First-principles data

Q: What does GW (G0W0 from PBE) give for GeC5 [P3m1] (+2.4% biaxial strain in the (0001) plane)?
A: The theoretical bandgap energy is 2.2 eV.

Q: What does HSE03 give for orthorhombic GaSBr [No. 59]?
A: The theoretical bandgap energy is 2.1 eV.

Q: What does AM05 give for MgCdGa4O8 [F-43m]?
A: The theoretical bandgap energy is 2.3 eV.

Task: estimate the DFT (LDA) result for tetragonal NiPd2IrGe2 [No. 115] (+0.8% axial strain in the [001] direction).
Answer: theoretical bandgap energy 0.0 eV

Task: estimate the HSE06@PBE result for orthorhombic ZnBeSeTe [No. 25] (under biaxial strain of +1.2% in the (100) plane).
Answer: theoretical bandgap energy 2.0 eV

Task: estimate the GFN1-xTB (tight binding) result for hexagonal MoWSe4 [No. 187] (-1.5% axial strain in the [0001] direction).
Answer: theoretical bandgap energy 1.0 eV
Experimentally, Mo0.5W0.5Se2 (monolayer, P63/mmc) has an optical gap of 1.57 eV (monolayer, 300 K, photoluminescence).

Task: estimate the DFT (r2SCAN) result for ZrTi3Se8 [P-4m2].
Answer: theoretical bandgap energy 0.0 eV

Task: estimate the HSE06@PBE result for ZnPbO2 [P4mm] (+1% uniaxial strain along [100]).
Answer: theoretical bandgap energy 2.8 eV

Q: What does LDA (VWN) give for NiCuAl [I4mm] (+2% biaxial strain in the (100) plane)?
A: The theoretical bandgap energy is 0.0 eV.

Q: What does r2SCAN+rVV10 give for trigonal CrMoW2N4 [No. 164] (-3% axial strain in the [0001] direction) (remark: doubtful)?
A: The theoretical bandgap energy is 0.0 eV.

Task: estimate the HSE06@PBE result for orthorhombic HfGeSi2O8 [No. 47] (+3.6% axial strain in the [100] direction).
Answer: theoretical bandgap energy 3.4 eV

Q: What does DFT (LDA) give for orthorhombic NiCoGe2 [No. 26] (strained +3.38% in shear between [100] and [010])?
A: The theoretical bandgap energy is 0.0 eV.

Task: estimate the HSE06@PBE result for hexagonal MoWO4 [No. 187].
Answer: theoretical bandgap energy 1.2 eV

Task: estimate the DFT (LDA) result for orthorhombic Mo3WTe8 [No. 25] (+1% axial strain in the [100] direction).
Answer: theoretical bandgap energy 0.7 eV

Task: estimate the PW91 result for orthorhombic Pb2TaSc [No. 38].
Answer: theoretical bandgap energy 0.0 eV

Task: estimate the DFT (PBEsol) result for cubic Si3C5 [No. 215].
Answer: theoretical bandgap energy 1.3 eV